Computed values

PET-MAD-S 1.6 (machine-learned potential) gives Al3As2Sb (P3m1) (+0.75% uniaxial strain along [0001]) (remark: without LO-TO splitting) a top zone-centre optical mode of 365 cm-1.

PBEsol predicts that ordered Si0.5Ge0.5 (Cm) (at p = 1 GPa) (remark: without LO-TO splitting) has a top zone-centre optical mode of 482 cm-1. As measured, Si0.5Ge0.5 (diamond-type random alloy, Fd-3m) has a highest zone-centre phonon of 490 cm⁻¹ (film, 300 K, Raman scattering).

BLYP predicts that TiZrCa2O6 (I4/m) (remark: without LO-TO splitting) has a top zone-centre optical mode of 782 cm-1.

PBE predicts that SnCuP2 (I-42d) (remark: without LO-TO splitting) has a top zone-centre optical mode of 317 cm-1.

SevenNet-l3i5 (machine-learned potential) predicts that MoSnS2Te2 (Imm2) (remark: without LO-TO splitting) has a top zone-centre optical mode of 352 cm-1.

Stillinger-Weber (force field) gives ordered HgS0.5Se0.5 (P3m1) (-3% (0001) biaxial strain, out-of-plane dimension fixed) (remark: without LO-TO splitting) a top zone-centre optical mode of 356 cm-1.

MACE-MPA-0 (machine-learned potential) gives cubic CsPbF3 (Pm-3m) (-2% biaxial strain in the (001) plane) (remark: without LO-TO splitting) a top zone-centre optical mode of 197 cm-1.

PBE+D3(BJ) gives AlB2N2P (Cm) (-1% [001] uniaxial strain) (remark: without LO-TO splitting) a top zone-centre optical mode of 1378 cm-1.